DFT results

formula, symmetry, functional, remark, ΔE_f [eV atom⁻¹], measured
Ga2Zr, No. 191, PET-OMat-S (machine-learned potential), -, -0.5, -
Sn2Au, No. 58, DFT (PBEsol), -, -0.2, Sn2Au (Pbca): formation enthalpy = -42.61 kJ/mol (solution calorimetry)
TaTiHf2N, No. 123, HSE06 hybrid DFT, -, -0.7, -
PdPtZr2Si2, No. 187, DFT (PBEsol), -, -1.0, -
Sn2HfS4Se2, No. 164, r2SCAN meta-GGA, doubtful: it includes the strain energy of another functional's geometry, -0.9, -
Al2WMoV8, No. 139, vdW-DF3-opt1, -, -0.1, -
CdBe4S5, No. 119, DFT (PBEsol), -, -1.0, -
RhIr2Ru3Mo2, No. 38, PET-OMat-S (machine-learned potential), -, -0.2, -
Zn2CoY3, No. 123, r2SCAN meta-GGA, -, -0.3, -
Zn3Cd3S5Se, No. 156, DFT (PBEsol), -, -0.7, -
LiNiRhSc, No. 216, RPA@r²SCAN, -, -0.4, -
CaYPtGa, Amm2, r²SCAN-L, -, -0.9, -
Ta2TiSi3C6, P3m1, HSE06 hybrid DFT, -, -0.1, -
chalcopyrite zinc germanium dinitride, -, BEEF-vdW, -, -0.2, -
TaVGe4, No. 12, BEEF-vdW, -, -0.1, -
fluorite-type In2Au, -, BEEF-vdW, -, -0.2, formation enthalpy = -18 kcal/mol (298.15 K)